Crystal	Space group	System	experimental value	Theory	IP [eV]
Cd2Zn3O5	Pna21	(100) surface	-	r2SCAN meta-GGA	5.68
NaY2Al7C7	P-6m2	(0001) surface	-	r2SCAN meta-GGA	1.59
monoclinic ZnGaAl2SiN5	#4	(10-2) facet	-	r2SCAN meta-GGA	5.52
orthorhombic ThTeS	#62	(101) facet	-	r2SCAN meta-GGA	5.19
orthorhombic BaAg2SiO4	#23	(010) facet	-	r2SCAN meta-GGA	5.18
hexagonal WS2 (tungsten disulfide)	#190	(0001) facet	WS2 (R3m): ionisation energy = 5.74 eV (film, 1 layer)	r2SCAN+D4	5.60
Al2Si2O7	Pnma	(101) surface	-	r2SCAN meta-GGA	8.04
rhombohedral BaNi4O8	#166	(0001) facet	-	r2SCAN meta-GGA	2.13
rhombohedral MgAlSbSe	#160	(11-20) facet	-	r2SCAN+rVV10	5.29
tetragonal Ga2GeS	#115	(112) facet	-	r2SCAN meta-GGA	5.11
orthorhombic Be9Zn3As4Te6	#21	(051) facet	-	r2SCAN meta-GGA	5.18
Al2TiO5	C2/c	(10-1) surface	-	r2SCAN meta-GGA	7.81
monoclinic NaLa2SbO6	#14	(011) facet	-	r2SCAN meta-GGA	4.49
hexagonal Sc2BAs3O12	#176	(10-11) facet	-	r2SCAN meta-GGA	7.30
cubic double perovskite strontium aluminum tantalate	-	(311) facet	-	r2SCAN meta-GGA	5.15
monoclinic CuHgZnAlTe4	#7	(010) facet	-	r2SCAN+rVV10	5.11
monoclinic GdIn7Se19S	#4	(20-1) facet	-	r2SCAN meta-GGA	5.61
CsIn3Ga2O8	R-3m	(0001) surface	-	r2SCAN meta-GGA	1.71
chalcopyrite zinc tin arsenide	-	(110) facet	-	r2SCAN+rVV10	5.08
orthorhombic Li2ZnSe2	#25	(010) facet	-	r2SCAN+rVV10	4.54
ZrMoO5	C2/c	(100) surface	-	r2SCAN meta-GGA	7.55
Li7BiS2	C2/m	(310) surface	-	r2SCAN+rVV10	3.43
chalcopyrite silver gallium selenide	-	(110) facet	-	r2SCAN+rVV10	5.94
Zn2Ni11O13	Immm	(011) surface	-	r2SCAN+U	4.62